ZrCo2Sn in I4/mmm, tetragonal
functional: HSE06
net spin moment: 0.57 μ_B/atom
experimental value: ZrCo2Sn (Fm-3m): saturation moment per atom 0.45 μB (polycrystal, SQUID magnetometry)

TiFeCoSi in F-43m
functional: vdW-DF-cx
net spin moment: 0.25 μ_B/atom
experimental value: saturation moment per atom 0.3108 μB (magnetometry)

HfFe4Pd in F-43m, cubic, [110], [001] shear strain component = +2.25%
functional: PBEsol
net spin moment: 1.31 μ_B/atom

RuCuBi2O6 in R3, rhombohedral, at 2 GPa
functional: optPBE-vdW
remark: not the ground state
net spin moment: 0.28 μ_B/atom

Ba2V2Se2OF2 in I4/mmm, -1.5% uniaxial strain along [100]
functional: HSE06
remark: not the ground state
net spin moment: 0.67 μ_B/atom

Mn3SnN antiperovskite
functional: MS0
net spin moment: 2.06 μ_B/atom
experimental value: saturation moment per atom 0.396 μB (perovskite, ferromagnetic, per Mn atom)

KSmSe2 in R-3m
functional: PBEsol+SOC
net spin moment: 1.24 μ_B/atom

CaOsO4 in I41/a
functional: r2SCAN+rVV10
net spin moment: 0.00 μ_B/atom

CdMoF6 in R-3, on the lattice of ZnMoF6
functional: HSE06
net spin moment: 0.25 μ_B/atom

Cu3AgBr4Cl4 in C2/m, monoclinic
functional: rVV10
net spin moment: 0.15 μ_B/atom

Fe2Co in P-3m1, trigonal, biaxial ε∥ = +3%, (0001) plane
functional: WC
net spin moment: 2.32 μ_B/atom

MnCo3Se4 in P-43m
functional: v2-sregTM
remark: doubtful: the run may have ended in a false, metastable or unconverged electronic or spin state
net spin moment: 1.21 μ_B/atom

V2Co3Al in P4/mmm
functional: PBEsol
net spin moment: 0.64 μ_B/atom

Mg2MnHgTe4 in P3m1
functional: PBEsol+SOC
remark: not the ground state
net spin moment: 0.62 μ_B/atom

TiNbMoCo in F-43m, cubic
functional: AM05
net spin moment: 0.00 μ_B/atom

Mn3Co4Ru2Bi3 in Imm2, orthorhombic
functional: HSE12s
net spin moment: 1.71 μ_B/atom